Relaxed structures from a DFT study of Pt on Si's site in HfSiO4 (I41/amd)

They can include metastable forms and reference structures, such as a clean host or a free molecule. Learned potentials proposed many of the starting structures, and made any amorphous part.

A periodic cell (Hf16O64PtSi15, charge -3, net moment 1 μB), relaxed in HSE06 with forces of up to 0.17 eV/Å left:
96
Lattice="6.5812 -6.5812 5.9708 6.5812 6.5812 5.9708 -6.5812 -6.5812 5.9708" pbc="T T T"
O -1.216 -1.64 2.645
O 1.219 -1.642 2.692
Si -0.021 -1.662 3.733
O 1.389 0.94 3.744
Hf 3.244 1.626 3.769
O 3.465 -0.474 4.146
O 3.278 -2.875 4.16
O -0.009 -2.911 4.783
O -0.174 -0.552 4.896
Hf -0.053 -4.965 5.234
Si 3.3 -1.653 5.218
O 4.439 -4.959 5.586
O -4.495 -4.91 5.557
O -2.132 -4.953 5.651
O 2.041 -4.952 5.663
O 4.515 1.66 5.663
O 2.083 1.79 5.77
O 2.062 -1.619 6.26
O 4.48 -1.634 6.315
Hf 6.564 -1.645 6.631
Si 3.283 -4.938 6.719
Hf -0.025 -1.669 6.708
Hf 6.58 5.043 6.695
Si -3.392 -4.914 6.76
O 6.433 -3.592 6.812
Si 3.32 1.682 6.758
O 6.564 -6.176 6.949
O -0.018 -6.16 7.115
O -0.025 -3.746 7.127
O 6.562 0.451 7.13
O 6.578 2.877 7.149
O -3.227 -6.179 7.768
O 3.31 -6.154 7.782
O -3.084 -3.682 7.777
O 3.293 -3.708 7.766
O 3.311 0.438 7.802
O 3.366 2.88 7.846
Hf -3.294 -8.208 8.214
Hf 3.306 -8.204 8.21
Si -0.003 -4.958 8.216
Pt 7.374 -4.587 8.2
Hf 3.299 -1.652 8.201
Si 6.569 1.659 8.204
O -1.208 -8.19 8.555
O 1.224 -8.17 8.579
O -1.215 -1.663 8.608
O 1.216 -1.69 8.588
O 5.353 -1.657 8.629
O 7.792 -1.619 8.604
O -1.197 -4.974 9.304
O 1.219 -4.94 9.266
O 5.362 1.627 9.297
O 7.771 1.627 9.297
O 5.306 -4.949 9.501
Si -0.002 -8.181 9.632
Hf 3.405 -4.935 9.738
Si 0.007 -1.674 9.666
Si 6.58 -1.684 9.677
Hf 3.279 1.649 9.722
Hf 9.845 1.636 9.714
O 3.303 -9.427 10.121
O 3.269 -7.021 10.122
O 3.26 -2.85 10.114
O 9.849 -2.854 10.107
O 3.276 -0.441 10.109
O 9.862 -0.445 10.119
O -0.021 -9.423 10.616
O 0.002 -6.999 10.746
O 0.008 -0.443 10.682
O 0.003 -2.866 10.754
O 6.632 -2.868 10.78
O 6.568 -0.46 10.756
Hf 6.549 -5.011 11.122
Hf -0.039 -11.514 11.21
Si 3.287 -8.223 11.195
Hf 0.003 -4.917 11.183
Si 9.865 -1.655 11.19
Si 3.281 -1.647 11.188
O 2.048 -4.932 11.64
O 4.476 -4.955 11.739
O 4.502 -1.679 12.241
O 2.072 -8.238 12.257
O 4.475 -8.217 12.289
O 11.079 -1.662 12.252
O 2.084 -1.638 12.274
O 8.665 -1.642 12.269
Si 3.235 -4.936 12.732
Hf 6.581 -1.674 12.653
O 6.584 -6.174 13.112
O 6.546 -3.707 13.123
O 3.221 -6.156 13.797
O 3.231 -3.718 13.799
Hf 3.283 -8.241 14.179
Si 6.567 -4.941 14.164
O 5.337 -4.964 15.223
O 7.799 -4.936 15.211

A periodic cell (Hf16O64PtSi15, charge -4), relaxed in HSE06 with forces of up to 0.20 eV/Å left:
96
Lattice="6.5812 -6.5812 5.9708 6.5812 6.5812 5.9708 -6.5812 -6.5812 5.9708" pbc="T T T"
O -1.198 -1.682 2.694
O 1.243 -1.617 2.707
Si 0.017 -1.641 3.762
Hf 3.208 1.599 3.784
O 3.429 -0.464 4.123
O 3.216 -2.863 4.199
O 0.1 -2.885 4.824
O -0.085 -0.489 4.89
Hf 0.073 -4.983 5.252
Si 3.273 -1.625 5.253
O 2.111 -5.205 5.608
O -4.439 -4.968 5.639
O -2.038 -4.985 5.682
O 4.463 -4.873 5.685
O 4.56 1.599 5.699
O 2.154 1.632 5.772
O 2.06 -1.203 6.213
O 4.509 -1.698 6.305
Si -3.268 -4.975 6.744
Hf 0.093 -1.693 6.737
Hf 6.615 -1.741 6.704
Hf 6.612 5.021 6.706
Si 3.268 -4.773 6.835
Si 3.381 1.592 6.808
O 6.613 -6.251 6.982
O 6.74 -3.656 6.999
O -0.104 -3.778 7.142
O 2.454 -3.366 7.084
O 0.034 -6.183 7.183
O 6.622 0.408 7.164
O 6.615 2.838 7.167
O -3.275 -6.194 7.804
O 3.183 -6.123 7.84
O -3.295 -3.769 7.831
O 3.366 2.839 7.848
O 3.408 0.383 7.883
Hf -3.278 -8.256 8.243
Hf 3.327 -8.202 8.223
O 4.247 -4.012 8.163
Hf 3.337 -1.856 8.166
Si 6.617 1.622 8.229
Si 0.019 -4.954 8.255
O -1.188 -8.232 8.629
O 1.252 -8.225 8.642
O -1.187 -1.742 8.634
O 1.247 -1.675 8.62
O 7.847 -1.68 8.687
O 5.403 -1.623 8.662
Pt 5.97 -4.669 8.814
O -1.194 -4.971 9.327
O 1.253 -4.911 9.316
O 5.425 1.636 9.336
O 7.839 1.613 9.294
O 7.811 -5.065 9.516
Si 0.026 -8.224 9.703
Si 0.036 -1.701 9.692
Si 6.61 -1.712 9.734
Hf 3.32 1.577 9.74
Hf 3.432 -5.011 9.809
Hf 9.903 1.601 9.811
O 9.953 -0.502 10.123
O 3.322 -9.481 10.153
O 3.349 -7.071 10.161
O 3.248 -2.908 10.155
O 9.902 -2.906 10.167
O 3.311 -0.47 10.183
O 0.02 -9.443 10.727
O 0.021 -0.472 10.705
O 0.044 -7.014 10.777
O 0.037 -2.897 10.783
O 6.585 -0.465 10.798
O 6.68 -2.832 10.917
Si 3.343 -8.286 11.233
Hf 0.032 -4.948 11.233
Si 3.306 -1.689 11.22
Si 9.901 -1.682 11.225
Hf 6.669 -4.979 11.27
Hf 0.01 -11.549 11.386
O 2.114 -4.983 11.682
O 4.539 -4.971 11.685
O 4.547 -8.297 12.309
O 2.131 -8.227 12.3
O 2.115 -1.705 12.316
O 4.528 -1.709 12.29
O 8.695 -1.67 12.303
O 11.1 -1.668 12.305
Hf 6.613 -1.67 12.72
Si 3.322 -4.974 12.759
O 6.551 -6.197 13.201
O 6.602 -3.741 13.203
O 3.333 -6.197 13.812
O 3.324 -3.753 13.82
Hf 3.326 -8.275 14.21
Si 6.597 -4.973 14.267
O 5.373 -4.956 15.322
O 7.851 -4.972 15.277

A periodic cell (Hf16O64PtSi15, charge +2), relaxed in DD-RSH-CAM:
96
Lattice="6.5812 -6.5812 5.9708 6.5812 6.5812 5.9708 -6.5812 -6.5812 5.9708" pbc="T T T"
O 1.164 -1.589 2.638
O -1.235 -1.737 2.669
Si -0.029 -1.663 3.737
Hf 3.45 1.633 3.792
O 3.261 -2.866 4.141
O 3.298 -0.453 4.172
O -0.011 -2.879 4.804
O -0.009 -0.46 4.82
Hf -0.017 -4.949 5.248
Si 3.276 -1.666 5.229
O -2.424 -4.949 5.595
O 4.431 -4.947 5.588
O 2.118 1.632 5.632
O 2.036 -4.949 5.651
O 4.553 1.632 5.656
O 2.077 -1.679 6.308
O 4.492 -1.65 6.293
Si 3.251 -4.948 6.712
Hf -0.014 -1.666 6.709
Hf 6.565 -1.531 6.697
Si 3.316 1.632 6.694
Hf 6.562 4.795 6.698
Si -3.421 -4.945 6.844
O 6.153 -6.285 7.089
O -0.045 -6.143 7.115
O -0.046 -3.757 7.114
O 6.122 -3.602 7.126
O 6.607 0.451 7.134
O 6.605 2.814 7.135
O 3.304 -6.147 7.789
O 3.301 -3.751 7.79
O 3.309 0.432 7.771
O 3.31 2.833 7.771
O -3.265 -6.155 7.882
O -3.251 -3.739 7.884
Pt 6.811 -4.946 8.022
Hf -3.297 -8.243 8.221
Hf 3.272 -8.229 8.209
Si 0.03 -4.95 8.195
Hf 3.274 -1.668 8.209
Si 6.59 1.632 8.225
O -1.219 -8.245 8.624
O 1.188 -8.224 8.617
O -1.218 -1.658 8.621
O 1.189 -1.681 8.615
O 7.745 -1.73 8.609
O 5.346 -1.568 8.642
O -1.134 -4.951 9.31
O 1.246 -4.949 9.254
O 5.383 1.631 9.294
O 7.77 1.632 9.305
O 5.474 -4.956 9.382
O 7.874 -4.942 9.432
Hf 3.347 1.633 9.582
Si -0.011 -8.243 9.691
Hf 3.315 -4.949 9.689
Si -0.011 -1.662 9.687
Si 6.551 -1.652 9.709
Hf 9.813 1.633 9.672
O 3.208 -9.476 10.118
O 3.289 -7.048 10.115
O 9.878 -2.863 10.144
O 3.293 -2.849 10.116
O 3.204 -0.421 10.118
O 9.844 -0.449 10.112
O -0.021 -9.452 10.766
O 0.004 -7.03 10.77
O 0.002 -2.872 10.769
O 6.566 -2.857 10.791
O -0.021 -0.45 10.756
O 6.573 -0.438 10.777
Hf -0.163 -11.536 11.04
Si 3.267 -8.261 11.189
Hf 0.06 -4.951 11.169
Si 3.266 -1.635 11.19
Si 9.857 -1.649 11.2
Hf 6.575 -4.95 11.272
O 2.102 -4.948 11.587
O 4.506 -4.949 11.623
O 2.06 -8.266 12.273
O 4.472 -8.259 12.266
O 11.071 -1.667 12.265
O 2.058 -1.633 12.271
O 4.47 -1.635 12.269
O 8.657 -1.637 12.279
O 1.569 -11.512 12.358
Si 3.29 -4.948 12.682
Hf 6.566 -1.652 12.682
O 6.621 -6.158 13.124
O 6.62 -3.742 13.123
O 3.259 -6.151 13.757
O 3.26 -3.745 13.757
Hf 3.285 -8.234 14.192
Si 6.616 -4.95 14.179
O 5.361 -4.95 15.202
O 7.783 -4.949 15.326

A periodic cell (Hf16O64PtSi15, charge +1, net moment 1 μB), relaxed in DD-RSH-CAM with forces of up to 0.12 eV/Å left:
96
Lattice="6.5812 -6.5812 5.9708 6.5812 6.5812 5.9708 -6.5812 -6.5812 5.9708" pbc="T T T"
O -1.192 -1.589 2.645
O 1.193 -1.587 2.645
Si 0 -1.626 3.739
Hf 3.367 1.643 3.763
O 3.286 -2.84 4.144
O 3.304 -0.43 4.159
O 0.001 -2.853 4.789
O 0.001 -0.449 4.849
Hf -0.001 -4.936 5.224
Si 3.296 -1.642 5.225
O -4.492 -4.936 5.608
O 4.49 -4.936 5.604
O -2.085 -4.936 5.661
O 2.085 -4.936 5.66
O 2.109 1.646 5.708
O 4.52 1.646 5.653
O 2.097 -1.653 6.307
O 4.508 -1.634 6.292
Si -3.311 -4.937 6.712
Si 3.311 -4.937 6.711
Hf -0.001 -1.669 6.705
Hf 6.583 -1.565 6.683
Si 3.325 1.645 6.749
Hf 6.583 4.865 6.69
O 6.576 -6.15 6.868
O 6.577 -3.707 6.859
O 0.001 -6.137 7.119
O 0.001 -3.736 7.12
O 6.581 0.452 7.146
O 6.581 2.845 7.148
O -3.343 -6.13 7.805
O 3.344 -6.13 7.804
O -3.35 -3.745 7.807
O 3.351 -3.746 7.806
O 3.333 0.435 7.814
O 3.334 2.854 7.814
Hf -3.295 -8.223 8.209
Hf 3.296 -8.223 8.213
Si 0.001 -4.937 8.189
Pt 6.586 -4.919 8.21
Hf 3.295 -1.65 8.212
Si 6.582 1.648 8.231
O -1.21 -8.183 8.605
O 1.21 -8.183 8.604
O -1.209 -1.687 8.609
O 1.21 -1.687 8.608
O 5.389 -1.701 8.613
O 7.774 -1.702 8.614
O -1.195 -4.935 9.274
O 1.197 -4.935 9.273
O 5.381 1.645 9.3
O 7.782 1.645 9.301
O 5.362 -4.957 9.555
O 7.805 -4.957 9.558
Si 0 -8.192 9.669
Hf 3.216 -4.938 9.736
Si 0 -1.677 9.673
Si 6.581 -1.666 9.707
Hf 3.313 1.645 9.717
Hf 9.849 1.645 9.712
O 3.296 -9.422 10.115
O 3.279 -7.011 10.129
O 3.28 -2.863 10.127
O 9.883 -2.862 10.128
O 3.296 -0.451 10.115
O 9.867 -0.452 10.115
O 0 -9.408 10.709
O 0 -0.462 10.717
O 0 -6.996 10.765
O 0 -2.873 10.768
O 6.582 -2.851 10.808
O 6.582 -0.443 10.761
Hf 0.001 -11.516 11.04
Si 3.286 -8.223 11.195
Hf 0.003 -4.933 11.197
Si 3.286 -1.651 11.195
Si 9.877 -1.651 11.196
Hf 6.581 -4.94 11.351
O 2.062 -4.936 11.625
O 4.474 -4.936 11.678
O 2.073 -8.216 12.261
O 4.485 -8.234 12.276
O 2.075 -1.657 12.263
O 11.088 -1.657 12.264
O 4.486 -1.642 12.274
O 8.677 -1.642 12.276
Si 3.258 -4.937 12.72
Hf 6.58 -1.624 12.675
O 6.582 -6.155 13.137
O 6.582 -3.718 13.135
O 3.249 -6.147 13.784
O 3.249 -3.727 13.784
Hf 3.286 -8.231 14.178
Si 6.582 -4.936 14.181
O 5.364 -4.936 15.226
O 7.8 -4.936 15.225

A periodic cell (Hf16O64PtSi15), relaxed in DD-RSH-CAM:
96
Lattice="6.5812 -6.5812 5.9708 6.5812 6.5812 5.9708 -6.5812 -6.5812 5.9708" pbc="T T T"
O -1.195 -1.582 2.647
O 1.195 -1.58 2.647
Si 0 -1.621 3.737
Hf 3.316 1.64 3.782
O 3.281 -2.839 4.144
O 3.304 -0.434 4.161
O 0 -2.86 4.78
O 0 -0.476 4.874
Hf 0 -4.938 5.225
Si 3.294 -1.645 5.225
O -4.473 -4.936 5.59
O 4.47 -4.936 5.585
O -2.082 -4.937 5.67
O 2.08 -4.937 5.67
O 2.119 1.648 5.748
O 4.523 1.645 5.657
O 2.1 -1.659 6.308
O 4.505 -1.635 6.288
Si -3.317 -4.939 6.717
Si 3.317 -4.938 6.716
Hf 0 -1.67 6.704
Hf 6.581 -1.607 6.66
Hf 6.581 4.927 6.68
O 6.57 -6.119 6.82
O 6.569 -3.71 6.785
Si 3.342 1.645 6.764
O 0.001 -6.136 7.117
O 0.001 -3.739 7.12
O 6.582 0.45 7.146
O 6.582 2.859 7.151
O -3.349 -6.134 7.805
O 3.35 -6.134 7.804
O -3.36 -3.745 7.808
O 3.361 -3.744 7.806
O 3.352 0.432 7.824
O 3.353 2.856 7.825
Hf -3.299 -8.219 8.21
Hf 3.3 -8.219 8.21
Si 0.002 -4.938 8.198
Pt 6.594 -4.876 8.211
Hf 3.3 -1.655 8.211
Si 6.581 1.653 8.223
O -1.212 -8.162 8.591
O 1.212 -8.161 8.591
O -1.211 -1.702 8.602
O 1.212 -1.702 8.602
O 5.387 -1.707 8.611
O 7.775 -1.71 8.611
O -1.203 -4.935 9.272
O 1.207 -4.935 9.272
O 5.383 1.645 9.302
O 7.78 1.645 9.302
O 5.383 -4.993 9.615
O 7.79 -4.994 9.622
Si 0.001 -8.172 9.651
Hf 3.272 -4.941 9.748
Si 0 -1.689 9.664
Si 6.581 -1.672 9.701
Hf 3.312 1.644 9.721
Hf 9.85 1.644 9.719
O 3.299 -9.421 10.115
O 3.279 -7.016 10.132
O 3.284 -2.862 10.13
O 9.879 -2.862 10.13
O 3.299 -0.455 10.116
O 9.863 -0.455 10.114
O 0.001 -9.396 10.662
O 0.001 -0.468 10.686
O 0 -6.991 10.76
O 0 -2.871 10.769
O 6.582 -2.837 10.819
O 6.582 -0.44 10.751
Hf -0.002 -11.514 11.055
Si 3.287 -8.226 11.196
Hf 0.002 -4.927 11.195
Si 3.287 -1.652 11.195
Si 9.876 -1.652 11.195
Hf 6.582 -4.95 11.337
O 2.061 -4.936 11.625
O 4.465 -4.934 11.714
O 2.076 -8.217 12.259
O 4.482 -8.24 12.279
O 2.077 -1.654 12.262
O 11.086 -1.655 12.261
O 4.484 -1.641 12.273
O 8.679 -1.641 12.273
Si 3.243 -4.936 12.732
Hf 6.581 -1.627 12.667
O 6.582 -6.162 13.146
O 6.581 -3.712 13.142
O 3.231 -6.149 13.793
O 3.231 -3.725 13.794
Hf 3.282 -8.237 14.181
Si 6.582 -4.935 14.181
O 5.357 -4.937 15.217
O 7.806 -4.937 15.218

A periodic cell (Hf16O64PtSi15, charge -1, net moment 1 μB), relaxed in DD-RSH-CAM with forces of up to 0.11 eV/Å left:
96
Lattice="6.5812 -6.5812 5.9708 6.5812 6.5812 5.9708 -6.5812 -6.5812 5.9708" pbc="T T T"
O -1.173 -1.565 2.616
O 1.224 -1.614 2.681
Si -0.001 -1.622 3.731
Hf 3.266 1.617 3.792
O 3.341 -0.459 4.144
O 3.305 -2.866 4.17
O -0.009 -2.861 4.777
O -0.11 -0.483 4.87
Hf 0.001 -4.937 5.225
Si 3.288 -1.649 5.224
O 4.454 -5.046 5.58
O -4.453 -4.827 5.579
O -2.075 -4.928 5.672
O 2.076 -4.945 5.672
O 4.519 1.635 5.661
O 2.118 1.682 5.763
O 2.07 -1.631 6.278
O 4.478 -1.595 6.305
Si -3.314 -4.935 6.719
Si 3.315 -4.938 6.719
Hf -0.021 -1.664 6.701
Hf 6.552 -1.671 6.658
Hf 6.609 4.961 6.657
O 6.908 -6.169 6.783
O 6.256 -3.704 6.783
Si 3.343 1.659 6.771
O 0.004 -6.135 7.122
O -0.003 -3.738 7.121
O 6.575 0.435 7.145
O 6.589 2.855 7.145
O -3.322 -6.16 7.769
O 3.372 -6.11 7.834
O -3.371 -3.763 7.834
O 3.323 -3.713 7.769
O 3.335 0.447 7.834
O 3.369 2.876 7.826
Hf -3.288 -8.229 8.211
Hf 3.32 -8.198 8.209
Si 0.001 -4.936 8.207
Pt 6.582 -4.936 8.21
Hf 3.289 -1.644 8.209
Si 6.582 1.645 8.213
O -1.197 -8.184 8.586
O 1.231 -8.149 8.595
O -1.23 -1.724 8.594
O 1.198 -1.69 8.586
O 7.755 -1.727 8.586
O 5.358 -1.678 8.652
O -1.21 -4.944 9.275
O 1.21 -4.929 9.275
O 5.383 1.648 9.299
O 7.78 1.642 9.299
Si 0.014 -8.174 9.65
O 7.814 -5.263 9.638
O 5.349 -4.611 9.638
Si -0.014 -1.698 9.65
Si 6.583 -1.67 9.701
Hf 9.854 1.622 9.722
Hf 3.309 1.667 9.72
Hf 3.316 -4.908 9.761
O 3.324 -9.395 10.096
O 3.303 -6.998 10.143
O 9.86 -2.876 10.143
O 3.241 -2.832 10.115
O 9.839 -0.477 10.096
O 3.277 -0.426 10.142
O 0.038 -9.4 10.657
O -0.037 -0.473 10.657
O 6.59 -0.431 10.748
O -0.008 -6.999 10.76
O 0.01 -2.874 10.76
O 6.691 -2.809 10.841
Hf 0 -11.518 11.1
Si 3.282 -8.218 11.196
Hf 0 -4.936 11.195
Si 9.882 -1.655 11.195
Si 3.294 -1.643 11.196
Hf 6.582 -4.936 11.291
O 2.063 -4.927 11.631
O 4.463 -4.974 11.733
O 2.062 -8.239 12.249
O 4.511 -1.66 12.25
O 11.102 -1.634 12.248
O 4.459 -8.26 12.295
O 2.104 -1.696 12.277
O 8.703 -1.613 12.295
Si 3.238 -4.95 12.741
Hf 6.604 -1.627 12.67
O 6.578 -6.162 13.14
O 6.585 -3.711 13.14
O 3.213 -6.167 13.796
O 3.247 -3.739 13.805
Hf 3.262 -8.257 14.183
Si 6.582 -4.936 14.181
O 5.356 -4.94 15.221
O 7.807 -4.933 15.222

A periodic cell (Hf16O64PtSi15, charge -2), relaxed in DD-RSH-CAM with forces of up to 0.12 eV/Å left:
96
Lattice="6.5812 -6.5812 5.9708 6.5812 6.5812 5.9708 -6.5812 -6.5812 5.9708" pbc="T T T"
O 0.461 0.385 0.795
O -1.167 -1.574 2.607
O 1.238 -1.631 2.699
Si -0.002 -1.62 3.728
O 1.26 1.185 3.683
Hf 3.224 1.598 3.796
O 3.371 -0.477 4.133
O 3.316 -2.881 4.186
O -0.01 -2.863 4.776
O -0.161 -0.496 4.875
Hf 0.001 -4.937 5.226
Si 3.286 -1.651 5.224
O 4.442 -5.097 5.575
O -4.441 -4.775 5.575
O -2.073 -4.926 5.673
O 2.073 -4.947 5.674
O 4.517 1.631 5.665
O 2.117 1.707 5.771
O 2.056 -1.621 6.262
O 4.46 -1.566 6.317
Si -3.316 -4.934 6.721
Si 3.316 -4.939 6.721
Hf -0.033 -1.658 6.7
Hf 6.534 -1.713 6.653
Hf 6.628 5.003 6.653
O 6.123 -3.677 6.767
Si 3.344 1.667 6.773
O 0.005 -6.136 7.123
O -0.004 -3.737 7.123
O 6.571 0.434 7.143
O 6.593 2.856 7.144
O 3.306 -3.698 7.75
O -3.305 -6.174 7.75
O 3.364 -6.104 7.842
O -3.363 -3.769 7.842
O 3.323 0.456 7.84
O 3.374 2.884 7.829
Hf -3.282 -8.235 8.211
Hf 3.33 -8.187 8.209
Si 0 -4.936 8.213
Pt 6.582 -4.937 8.21
Hf 3.282 -1.638 8.209
Si 6.582 1.645 8.208
O -1.188 -8.196 8.581
O 1.239 -8.144 8.592
O -1.238 -1.729 8.592
O 1.189 -1.678 8.581
O 7.749 -1.718 8.578
O 5.344 -1.66 8.67
O -1.211 -4.947 9.276
O 1.212 -4.926 9.277
O 5.382 1.65 9.298
O 7.781 1.64 9.298
Si 0.022 -8.174 9.648
Si -0.022 -1.699 9.648
O 5.322 -4.478 9.654
Si 6.584 -1.671 9.699
Hf 9.861 1.611 9.723
Hf 3.302 1.678 9.721
Hf 3.358 -4.89 9.766
O 3.334 -9.386 10.09
O 3.31 -6.993 10.145
O 9.853 -2.88 10.145
O 3.212 -2.814 10.104
O 9.83 -0.487 10.09
O 3.266 -0.411 10.157
O 0.063 -9.401 10.649
O -0.062 -0.472 10.649
O 6.592 -0.428 10.747
O -0.013 -7.001 10.756
O 0.014 -2.872 10.755
O 6.742 -2.796 10.845
Hf 0 -11.518 11.157
Si 3.278 -8.214 11.196
Hf 0 -4.936 11.194
Hf 6.582 -4.937 11.234
Si 9.885 -1.659 11.195
Si 3.296 -1.641 11.196
O 2.065 -4.923 11.636
O 4.464 -4.999 11.742
O 2.057 -8.246 12.246
O 4.526 -1.67 12.234
O 11.106 -1.627 12.246
O 4.45 -8.269 12.301
O 2.122 -1.726 12.288
O 8.713 -1.604 12.3
Si 3.238 -4.958 12.743
Hf 6.616 -1.634 12.67
O 6.578 -6.162 13.135
O 6.585 -3.711 13.135
O 3.207 -6.175 13.799
O 3.259 -3.748 13.81
Hf 3.252 -8.267 14.182
Si 6.582 -4.936 14.181
O 5.356 -4.94 15.225
O 7.807 -4.933 15.226

A periodic cell (Hf16O64PtSi15, charge -3, net moment 1 μB), relaxed in DD-RSH-CAM with forces of up to 0.11 eV/Å left:
96
Lattice="6.5812 -6.5812 5.9708 6.5812 6.5812 5.9708 -6.5812 -6.5812 5.9708" pbc="T T T"
O -1.211 -1.641 2.651
O 1.211 -1.631 2.692
Si -0.019 -1.659 3.732
O 1.375 1.042 3.748
Hf 3.246 1.623 3.794
O 3.43 -0.478 4.147
O 3.282 -2.866 4.162
O -0.007 -2.903 4.777
O -0.139 -0.555 4.893
Hf -0.029 -4.963 5.226
Si 3.296 -1.654 5.219
O -2.109 -4.957 5.648
O 4.434 -4.962 5.583
O -4.473 -4.913 5.575
O 2.059 -4.952 5.664
O 4.515 1.652 5.669
O 2.105 1.771 5.795
O 2.072 -1.63 6.265
O 4.473 -1.623 6.308
Hf 6.563 -1.646 6.615
Si -3.343 -4.922 6.74
Si 3.293 -4.942 6.72
Hf -0.021 -1.665 6.705
Hf 6.577 5.052 6.682
O 6.411 -3.581 6.776
Si 3.333 1.675 6.773
O 6.557 -6.185 6.918
O -0.008 -6.151 7.113
O -0.017 -3.752 7.122
O 6.566 0.456 7.133
O 6.579 2.868 7.152
O -3.248 -6.165 7.765
O 3.304 -6.152 7.778
O -3.124 -3.695 7.765
O 3.298 -3.72 7.765
O 3.329 0.442 7.816
O 3.379 2.869 7.854
Hf -3.301 -8.205 8.212
Hf 3.309 -8.205 8.208
Si -0.003 -4.955 8.21
Pt 7.319 -4.544 8.189
Hf 3.301 -1.659 8.202
Si 6.573 1.656 8.205
O -1.206 -8.172 8.554
O 1.217 -8.162 8.572
O -1.21 -1.681 8.599
O 1.21 -1.7 8.585
O 5.36 -1.659 8.631
O 7.787 -1.625 8.61
O -1.194 -4.968 9.291
O 1.205 -4.941 9.265
O 5.375 1.627 9.296
O 7.77 1.628 9.297
O 5.282 -4.976 9.541
Si -0.003 -8.174 9.622
Si 0.005 -1.684 9.655
Si 6.58 -1.684 9.676
Hf 3.282 1.645 9.723
Hf 9.855 1.634 9.717
Hf 3.395 -4.941 9.755
O 3.298 -9.425 10.126
O 3.261 -7.034 10.124
O 9.853 -2.853 10.11
O 3.261 -2.845 10.118
O 9.864 -0.457 10.12
O 3.277 -0.45 10.116
O -0.014 -9.408 10.597
O -0.001 -7 10.736
O 0 -2.865 10.747
O 0.006 -0.462 10.663
O 6.622 -2.858 10.782
O 6.573 -0.466 10.754
Hf 6.542 -5.011 11.136
Hf -0.034 -11.524 11.213
Si 3.284 -8.227 11.195
Hf 0.004 -4.915 11.185
Si 9.866 -1.658 11.189
Si 3.28 -1.649 11.189
O 2.049 -4.934 11.647
O 4.458 -4.953 11.762
O 4.493 -1.673 12.241
O 2.077 -8.229 12.255
O 4.47 -8.221 12.281
O 11.07 -1.668 12.25
O 2.089 -1.646 12.271
O 8.671 -1.649 12.263
Si 3.226 -4.936 12.745
Hf 6.581 -1.675 12.652
O 6.58 -6.168 13.12
O 6.549 -3.713 13.131
O 3.213 -6.151 13.803
O 3.222 -3.723 13.806
Hf 3.283 -8.244 14.176
Si 6.572 -4.941 14.168
O 5.347 -4.961 15.223
O 7.795 -4.939 15.216

A periodic cell (Hf16O64PtSi15, charge -4), relaxed in DD-RSH-CAM with forces of up to 0.19 eV/Å left:
96
Lattice="6.5812 -6.5812 5.9708 6.5812 6.5812 5.9708 -6.5812 -6.5812 5.9708" pbc="T T T"
O -1.193 -1.675 2.697
O 1.236 -1.621 2.71
Si 0.016 -1.638 3.76
Hf 3.211 1.604 3.788
O 3.418 -0.463 4.128
O 3.23 -2.851 4.195
O 0.087 -2.876 4.82
O -0.073 -0.494 4.888
Si 3.276 -1.622 5.246
Hf 0.076 -4.978 5.252
O 2.119 -5.183 5.606
O -4.428 -4.967 5.642
O -2.043 -4.982 5.688
O 4.459 -4.874 5.688
O 4.555 1.601 5.703
O 2.165 1.627 5.784
O 2.062 -1.25 6.209
O 4.496 -1.698 6.304
Si -3.267 -4.972 6.746
Hf 0.082 -1.688 6.731
Hf 6.613 -1.746 6.697
Hf 6.611 5.019 6.696
Si 3.28 -4.78 6.842
Si 3.385 1.593 6.813
O 6.619 -6.26 6.951
O 6.726 -3.65 6.971
O -0.086 -3.782 7.142
O 2.475 -3.393 7.12
O 0.038 -6.172 7.182
O 6.619 0.414 7.167
O 6.612 2.826 7.167
O -3.277 -6.184 7.804
O 3.18 -6.124 7.839
O -3.292 -3.772 7.829
O 3.402 0.391 7.882
O 3.37 2.83 7.851
Hf -3.283 -8.25 8.241
Hf 3.328 -8.204 8.225
O 4.254 -4.043 8.183
Hf 3.34 -1.875 8.166
Si 6.616 1.62 8.229
Si 0.022 -4.953 8.252
O -1.182 -8.221 8.624
O 1.242 -8.217 8.637
O -1.184 -1.742 8.629
O 1.236 -1.688 8.614
O 7.841 -1.68 8.691
O 5.412 -1.637 8.666
Pt 5.987 -4.67 8.809
O -1.185 -4.968 9.32
O 1.241 -4.918 9.32
O 5.432 1.632 9.334
O 7.831 1.616 9.292
O 7.82 -5.048 9.542
Si 0.024 -8.215 9.695
Si 0.033 -1.708 9.683
Si 6.612 -1.703 9.736
Hf 3.32 1.574 9.745
Hf 3.418 -5.015 9.816
Hf 9.901 1.605 9.818
O 9.949 -0.506 10.128
O 3.319 -9.473 10.154
O 3.344 -7.079 10.165
O 3.254 -2.901 10.163
O 9.903 -2.895 10.171
O 3.311 -0.476 10.188
O 0.018 -9.425 10.713
O 0.02 -0.488 10.689
O 0.039 -7.017 10.771
O 0.033 -2.894 10.775
O 6.591 -0.464 10.795
O 6.669 -2.818 10.915
Si 3.338 -8.287 11.232
Hf 0.031 -4.95 11.233
Si 3.307 -1.687 11.221
Si 9.899 -1.679 11.226
Hf 6.673 -4.975 11.275
Hf 0.015 -11.547 11.386
O 2.117 -4.982 11.69
O 4.525 -4.976 11.692
O 4.534 -8.293 12.305
O 2.135 -8.229 12.297
O 2.122 -1.705 12.312
O 4.519 -1.701 12.29
O 8.701 -1.674 12.301
O 11.09 -1.67 12.304
Hf 6.612 -1.665 12.715
Si 3.318 -4.973 12.764
O 6.564 -6.185 13.204
O 6.604 -3.748 13.205
O 3.327 -6.189 13.815
O 3.321 -3.757 13.819
Hf 3.321 -8.274 14.21
Si 6.599 -4.97 14.269
O 5.381 -4.957 15.319
O 7.843 -4.968 15.279
